Computed values

| crystal | symmetry | system | experiment | method | remark | result |
|---|---|---|---|---|---|---|
| CoGa2O4 | Imma | - | - | HSEsol | - | calculated lowest direct bandgap 2.59 eV |
| Gd₃Ga₅O₁₂ garnet | - | - | volume 11.87 Å³/atom (diffraction) | B3LYP | - | cell volume per atom 12.2 Å³ per atom |
| BaMn2As2 | I4/mmm | - | - | DFT-r2SCAN | - | cell volume per atom 23.4 Å³ per atom |
| Pb₂Nb₂O₃(SeO₃)₄ | C2/c, no. 15 | using the r²SCAN-relaxed structure | - | evGW0 | - | calculated lowest direct bandgap 4.96 eV |
| TiAl3-type TaPd₃ | - | - | - | LAK | - | net magnetization 0.00 μB per atom |
| YbCl₂ | Pbca, no. 61 | - | formation enthalpy -184.5 kcal/mol, or -2.667 eV/atom (298 K, solution calorimetry) | SCAN | - | formation energy per atom -2.59 eV/atom |
| 1T-TiTe₂ | - | - | volume 26.76 Å³/atom (diffraction) | HSE06+D3 | - | cell volume per atom 24.5 Å³ per atom |
| geikielite (MgTiO₃) | R3̄, no. 148 | - | - | r2SCAN+D4 | the highest polar mode's | TO phonon frequency at Γ 718 cm^-1 |
| marcasite-type RuAs2 | Pnnm | on the r2SCAN structure | band gap 0.69 eV (powder, temperature-dependent resistivity) | G₀W₀@r2SCAN | - | calculated energy band gap 0.85 eV |
| kyawthuite (BiSbO₄) | - | - | highest zone-centre phonon 783 cm⁻¹ (powder, Raman) | optB88-vdW | without LO-TO splitting | maximum zone-center phonon frequency (no LO-TO splitting) 708 cm^-1 |
| B2 CoAl | Pm3̄m, no. 221 | - | formation enthalpy -26.4 kcal/mol, or -0.572 eV/atom (298 K) | DFT-PBEsol | - | formation energy per atom -0.62 eV/atom |
| C14 Laves phase NbFe₂ | - | - | - | r2SCAN+D4 | - | cell volume per atom 13.6 Å³ per atom |